First-principles data

Crystal	Space group	System	Functional	Remark	Result	experiment
Cd2CsGaSe4	I-42m, No. 121	-	PBEsol	-	formation energy per atom -0.65 eV atom⁻¹	-
SiS2-type beryllium chloride	-	-	rev-vdW-DF2	without LO-TO splitting	highest Γ-point phonon frequency 677 cm^-1	-
Cd2HgSSe3Zn	Pmm2, No. 25	(001) in-plane biaxial strain of -2.4%	mBJ	-	calculated smallest direct gap 1.380 eV	-
CdSe2TeZn2	Cmc21, No. 36	-	r2SCAN	-	mh* (harmonic average over directions) 0.289 m0	-
Ca3PBr3	Pm-3m	-	TASK	-	mh* (harmonic average over directions) 0.551 m0	-
Al3AsSb2	I-4m2, No. 119	-	PBEsol	-	elastic stiffness coefficient c13 44.23 GPa; elastic stiffness coefficient c33 86.89 GPa; elastic stiffness coefficient c44 40.24 GPa; Poisson's ratio (Voigt–Reuss–Hill average) 0.271; empirical-model Hv 4.802 GPa; longitudinal wave speed cL in a polycrystal 4.969 km/s	-
Ca2GeO6Si	Pmc21, No. 26	-	r2SCAN	without LO-TO splitting	highest Γ-point phonon frequency 1013 cm^-1	-
BC8 silicon	-	pressure: 6 GPa	PBEsol	without LO-TO splitting	highest Γ-point phonon frequency 512 cm^-1	Si (diamond cubic, Fd-3m) at ambient pressure: highest zone-centre phonon 520.4 cm⁻¹ (Raman spectroscopy)
MnCo2Sn3	Cmmm	+1% biaxial strain in the (100) plane	r2SCAN	-	longest center-to-vertex distance in the Sn coordination polyhedron 3.186 Å	-
ordered MgS0.75Te0.25	Cm, No. 8	-	PET-OMat-S (machine-learned potential)	without LO-TO splitting	highest Γ-point phonon frequency 332 cm^-1	-
CdSnSb2	I-42d	-2.4% biaxial strain in the (100) plane	r²SCAN+rVV10	-	mean atomic volume 33.7 Å³/atom	-
Ca2Rh3Sb	R-3m	-	PBEsol+DMFT	-	largest paramagnetic-state d-shell local moment at long times 0.055 μB; max. instantaneous d moment 1.084 μB; quasiparticle mass renormalization 1.134	-
Al2NbNi	P4/mmm, No. 123	-	HSE06	-	D(E) averaged from about 0.2 eV below to about 0.2 eV above EF 0.437 states/eV per atom; Fermi velocity averaged over the Fermi surface 4.970 10⁵ m/s	-
Hg2Mg2Se5Zn	R3m, No. 160	-	PBEsol	-	polycrystalline shear modulus in the Voigt-Reuss-Hill approximation 15.71 GPa; VRH Young's modulus 42.75 GPa; elastic stiffness coefficient c11 77.58 GPa; elastic stiffness coefficient c12 41.01 GPa; elastic stiffness coefficient c13 35.53 GPa	-
Hf2O8SiSn	Cmm2, No. 35	-	PBEsol	-	mh* (harmonic average over directions) 2.023 m0; polycrystalline shear modulus in the Voigt-Reuss-Hill approximation 113.8 GPa; VRH Young's modulus 292.2 GPa; Poisson's ratio (Voigt–Reuss–Hill average) 0.284; longitudinal wave speed cL in a polycrystal 6.938 km/s	-
ordered Mg0.5Zn0.5Se	Cm, No. 8	-	WC	-	formation energy per atom -0.92 eV atom⁻¹	-
Fe2Y3Zn	P4/mmm, No. 123	-	HISS	-	D(E) averaged from about 0.2 eV below to about 0.2 eV above EF 0.465 states/eV per atom; spin polarization P close to the Fermi level 3.71 %; highest spin magnetic moment among all atomic sites 3.506 μB	-
CdSe2Sn2Te	P3m1, No. 156	(0001) in-plane biaxial strain of +1.5%	HSE06	-	calculated smallest direct gap 0.252 eV; ΔE vs. the undeformed cell 2.816 meV per atom; average in-plane stress (tensile positive) 1.054 GPa	-
YWN3	R3c	-2% uniaxial strain along [11-20]	HSE06	-	calculated E_gap 2.33 eV	-
B2Cr3V	Fmm2, No. 42	+1.6% strain along the [001] axis, no transverse cell relaxation	LDA	-	calculated E_gap 0.00 eV	-
CsHgSe3Y	Cmcm, No. 63	-	PBEsol	-	mean atomic volume 30.4 Å³/atom	volume 30.65 Å³/atom (153 K, diffraction)
ordered Hf0.25Ti0.75	Cmcm, No. 63	-	r²SCAN+SOC	-	formation energy per atom 0.03 eV atom⁻¹	-
Al2GaN3	P-3m1, No. 164	pressure: 4 GPa	LDA	-	calculated E_gap 3.05 eV	Al2GaN3 (alloy, P63mc): band gap 4.87 eV (film, optical transmittance and reflectance)
CoPd3Si8	Cmmm, No. 65	-	r2SCAN	-	bulk resistivity at room temperature 20.2 μΩ cm	-